crystal  symmetry  system  method  remark  result  measured
zinc-blende ZnSe  F-43m  -  PET-MAD-S 1.6+D3(BJ) (machine-learned potential)  -  shear modulus (Hill average) 30.53 GPa; Young's modulus (Hill average) 78.91 GPa; elastic constant C11 89.06 GPa; elastic constant C12 50.52 GPa; elastic constant C44 41.55 GPa  shear modulus = 29.1 GPa, Young's modulus = 70.3 GPa, C11 = 81 GPa (cubic, 293 K), C12 = 48.81 GPa (cubic, single crystal, 298 K, constant E), C44 = 39.84 GPa (zinc blende)
InTe  P63/mmc  on the lattice of InSe  PBE+D3(BJ)  doubtful  shear modulus (Hill average) 19.87 GPa; Young's modulus (Hill average) 53.69 GPa; elastic constant C11 81.50 GPa; elastic constant C12 43.62 GPa; elastic constant C13 43.47 GPa; elastic constant C33 125.8 GPa  -
GdLaH6  R-3m, No. 166  -  PET-OMat-S (machine-learned potential)  -  shear modulus (Hill average) 35.28 GPa; Young's modulus (Hill average) 91.74 GPa; elastic constant C11 163.7 GPa; elastic constant C12 43.77 GPa; elastic constant C13 20.77 GPa; elastic constant C33 190.3 GPa  -
SnPbFe3  R-3m, No. 166  -  SevenNet-l3i5 (machine-learned potential)  -  shear modulus (Hill average) 32.01 GPa; Young's modulus (Hill average) 85.83 GPa; elastic constant C11 152.8 GPa; elastic constant C12 82.49 GPa; elastic constant C13 51.39 GPa; elastic constant C33 138.3 GPa  -
Mg2HgSeTe2  I-4m2, No. 119  -  DFT-PBE  -  shear modulus (Hill average) 13.68 GPa; Young's modulus (Hill average) 36.55 GPa; elastic constant C11 61.07 GPa; elastic constant C12 22.51 GPa; elastic constant C13 31.65 GPa  -
TaBiN2Cl2  Cmmm, No. 65  -  SevenNet-l3i5 (machine-learned potential)  -  shear modulus (Hill average) 40.89 GPa; Young's modulus (Hill average) 109.2 GPa  -
ZrO2  Pca21, No. 29  -  DFT-PBEsol  -  shear modulus (Hill average) 104.4 GPa; Young's modulus (Hill average) 268.6 GPa; Poisson's ratio (Hill average) 0.286; longitudinal speed of sound in a polycrystal 7.569 km/s; transverse speed of sound in a polycrystal 4.144 km/s  ZrO2 (monoclinic, P21/c): shear modulus = 96.3 GPa (polycrystal, 298 K); ZrO2 (phase not stated): Young's modulus = 210 GPa (ceramic, sintered), Poisson's ratio = 0.31 (ceramic, sintered), longitudinal speed of sound = 7020 m/s (ceramic, sample density 5.70 g/cm3), transverse speed of sound = 3660 m/s (ceramic, sample density 5.70 g/cm3)
In4P2AsSb  Pm, No. 6  -  DFT-PBE  doubtful  shear modulus (Hill average) 24.54 GPa; Young's modulus (Hill average) 63.04 GPa; Poisson's ratio (Hill average) 0.285; Vickers hardness (empirical estimate) 3.705 GPa; longitudinal speed of sound in a polycrystal 4.027 km/s; transverse speed of sound in a polycrystal 2.210 km/s  -